Computed values

At the r²SCAN+rVV10 level, C9H5N (space group P-1, #2) shows a harmonic average of the effective mass of holes over crystal directions of 3.051 m0.

According to SCAN, InNiPd3Sn (space group P3m1, #156) has a DOS near E_F (about ±0.2 eV) of 0.468 states/eV per atom.

According to PET-OMat-S (machine-learned potential), O6Sn2W (space group P42/mnm, #136) has a volume per atom of 12.5 A^3/atom.

According to DFT-PBEsol, Cr3RuV2 (space group R-3m, #166) has a volume per atom of 12.7 A^3/atom.

At the optPBE-vdW level, triclinic CuO4W shows a calculated bandgap of 0.00 eV. In the lab, it shows a band gap of 2.3 eV (triclinic, wolframite-related, 300 K, optical absorption).

According to DFT-r2SCAN, Li4CdN2 (space group C2/m) has an enthalpy of formation of -0.39 eV per atom.

According to PET-OMat-S (machine-learned potential), Ta6FeP2 (space group P-62m) has a volume per atom of 15.8 A^3/atom.

According to r²SCAN+D3(BJ)+SOC, Sb2SiZr6 (space group P-62m, #189) has a DOS near E_F (about ±0.2 eV) of 0.369 states/eV per atom.

At the vdW-DF3-opt2 level, Ga4Pd3Pt (space group R3, #146) shows an enthalpy of formation of -0.63 eV per atom.

At the rev-vdW-DF2 level, As2S2Se (space group R-3m, #166) (using the Sc2S2Se cell parameters) shows a calculated bandgap of 0.52 eV. As measured, unstrained As2S2Se (amorphous) has an optical gap of 1.79 eV (298 K, glass; edge at 15% transmission, 0.178 cm thick (absorption about 8 cm-1), optical transmission).

According to MEAM (force field), Fe3Co2 (space group P-3m1) has a volume per atom of 13.0 A^3/atom.

At the WC level, Mg2PbSeTe2 (space group Cm, #8) shows a volume per atom of 35.0 A^3/atom.